Computed values

PET-OMAD-S (machine-learned potential) run on Cd7S5Se2 [I-4m2] finished: K0 = 57 GPa
WC run on InSnTe2 [P4/mmm], -0.5% biaxial strain parallel to (001) finished: near-Fermi-level density of states (DOS, window half-width ≈ 0.2 eV) = 0.429 states/eV per atom, average Fermi velocity = 5.846 10⁵ m/s
r2SCAN run on HfMoS4, 2D sheet finished: near-Fermi-level density of states (DOS, window half-width ≈ 0.2 eV) = 0.452 states/eV per atom
PBEsol run on Fe2PtNi [Pmmm] finished: volume per atom = 12.1 Å³/atom
PBE run on NiAs-type TiS finished: formation enthalpy = -1.42 eV per atom [expt.: formation enthalpy = -269.8 kJ/mol (thermochemical tables of Kubaschewski et al.)]
PBE run on GeHgSTe [P4/mmm] finished: volume per atom = 25.1 Å³/atom
PBE run on Ti3NiSi4 [Pmm2] finished: volume per atom = 14.3 Å³/atom
PBE run on Li4Cl3Br [Cmmm], -1% uniaxial strain along [100] finished: E_strain = 0.426 meV/atom, longitudinal stress in uniaxial tension (+) or compression (−) = -0.523 GPa
r2SCAN run on Cu2ZnSnS3Se [P1] finished: calculated VBM–CBM gap = 0.40 eV
PET-MAD-S 1.6 (machine-learned potential) run on Ti2CoAl3 [P4mm], under 2.5 GPa (remark: doubtful: it relaxed to a cell whose proportions differ from the given one's by over 8%) finished: volume per atom = 14.3 Å³/atom
PBE run on PtNiSi2 [Pmn21], +0.75% uniaxial strain along [010] finished: longest center-to-vertex distance in the Ni coordination polyhedron = 2.833 Å, mean transverse strain ε_trans = -0.274 %
PBE+D2 run on rock-salt ZrN finished: near-Fermi-level density of states (DOS, window half-width ≈ 0.2 eV) = 0.337 states/eV per atom, average Fermi velocity = 10.09 10⁵ m/s
SevenNet-l3i5 (machine-learned potential) run on HfZrO4 [P-4m2], -0.8% uniaxial deformation along [001] finished: volume per atom = 11.4 Å³/atom
PET-MAD-S 1.6 (machine-learned potential) run on Pb5Se3Te2 [C2/m], +1% biaxial strain parallel to (001) finished: E_strain = 1.474 meV/atom, ⟨σ∥⟩ (tension positive) = 0.735 GPa
PBE0@PBE run on demicheleite-(I) (BiSI) [Pnma], +1.5% uniaxial strain along [010] finished: calculated smallest direct gap = 3.083 eV [expt.: unstrained BiSI (Pnma): smallest direct gap = 1.63 eV (room-temperature photoluminescence peak)]
HSE06@PBE run on Ru4GeSi3 [R3], +1.5% strain along [0001], no Poisson relaxation (remark: doubtful: the step to a band edge, which was taken from another method's bands, may not hold here) finished: calculated smallest direct gap = 0.338 eV
PBE+U run on Li2MgV3O8 [P31c] finished: volume per atom = 10.5 Å³/atom
PBE0+D3(BJ)-ATM run on anatase-type SnO2 [I41/amd] finished: calculated VBM–CBM gap = 3.97 eV [expt.: SnO2 (phase not stated): band gap = 3.6 eV (bulk, approximate)]
MACE-MPA-0 (machine-learned potential) run on zinc-blende HgSe [F-43m], +1.5% biaxial strain in the (001) plane finished: volume per atom = 31.3 Å³/atom [expt.: unstrained HgSe (F-43m): volume = 28.15 Å³/atom (diffraction)]
PBEsol run on Mn6In2CN [P4/mmm], -0.5% biaxial strain parallel to (001) finished: εzz (z normal to the (001) plane) = 0.289 %
PBE+D3(BJ) run on CdHgSTe [P3m1], +1% uniaxial strain along [0001], other dimensions held (remark: without LO-TO splitting) finished: highest optical phonon frequency at Γ = 249 1/cm
LDA run on ScGa2PO7 [Cm], -0.75% uniaxial deformation along [010] finished: calculated VBM–CBM gap = 4.07 eV
HSE06 run on Pb2ZrTiO6 [P4mm], -1.2% biaxial strain in the (001) plane finished: calculated smallest direct gap = 3.655 eV
r²SCAN+rVV10 run on GaAlNAs [Pmm2] finished: near-Fermi-level density of states (DOS, window half-width ≈ 0.2 eV) = 0.133 states/eV per atom